compound	symmetry	case	theory	remark	highest-frequency Γ mode without LO–TO splitting [cm^-1]	measured
SnPbNa2Cl6	#146	-	PET-MAD-S 1.6 (machine-learned potential)	without LO-TO splitting	234	-
InZn2AgSe4	#121	-	DFT-r2SCAN	without LO-TO splitting	221	-
BaPbS2	Pm	-	DFT-r2SCAN	without LO-TO splitting	200	-
Al2InBP4	#156	-	DFT-PBEsol	without LO-TO splitting	690	-
SiGe9	#119	+0.8% strain applied along the [110] axis	Tersoff (force field)	without LO-TO splitting	431	-
Ta2VCN2	Cm	-	DFT-PBEsol	without LO-TO splitting	687	-
montroydite (HgO)	Pnma	+1% biaxial strain in the (001) plane	PBEsol+D3(BJ)	doubtful: it relaxed to a cell whose proportions differ from the given one's by over 8%; without LO-TO splitting	466	-
V3Ba2O9	#4	-1% equibiaxial strain in (001)	DFT-r2SCAN	without LO-TO splitting	950	-
rhombohedral potassium niobate	-	-1% equibiaxial strain in (11-20)	r²SCAN+D3(BJ)	without LO-TO splitting	580	unstrained KNbO3 (R3m): highest zone-centre phonon 600 cm⁻¹ (A1(TO) frequency)
KLiSnS2	C2/m	at 3 GPa	DFT-HSE06	without LO-TO splitting	492	-
Al3PAsSb	Cm	-	DFT-r2SCAN	without LO-TO splitting	417	-
Hf4NbVC6	C2/m	-	PET-OMat-S (machine-learned potential)	without LO-TO splitting	704	-
InCsSe2	#119	with the lattice vectors of CsInTe2	SG4	without LO-TO splitting	187	-
Al2GaTi	#139	-	DFT-PBEsol	without LO-TO splitting	352	-
BiFeLa3	#160	-	DFT-r2SCAN	without LO-TO splitting	131	-
Al3CuTi2	#166	(11-20) plane strained biaxially by +2.25%, remaining dimensions unchanged	EAM (force field)	doubtful: it relaxed to a cell whose proportions differ from the given one's by over 8%; without LO-TO splitting	413	-
TiCu2Al	Fm-3m	-	optB88-vdW	without LO-TO splitting	270	-
TiMgSe3	#148	-	PET-OMat-S (machine-learned potential)	without LO-TO splitting	283	-
SnTi2	#194	+1.5% equibiaxial strain in (0001)	DFT-r2SCAN	without LO-TO splitting	289	-
Mo3ZrSe2Te6	#156	-	r²SCAN+rVV10	without LO-TO splitting	305	-
MgSr2BaSi2O8	#164	-	DFT-HSE06	without LO-TO splitting	1021	-
PtTa4	#166	-	PET-OMat-S (machine-learned potential)	without LO-TO splitting	176	-
Ag2Te2Se	#12	strained +3.6% in shear between [100] and [010]	DFT-r2SCAN	without LO-TO splitting	187	-
CdRb2F6	#225	-	DFT-HSE06	doubtful: the run may have ended in a false, metastable or unconverged electronic or spin state; without LO-TO splitting	471	-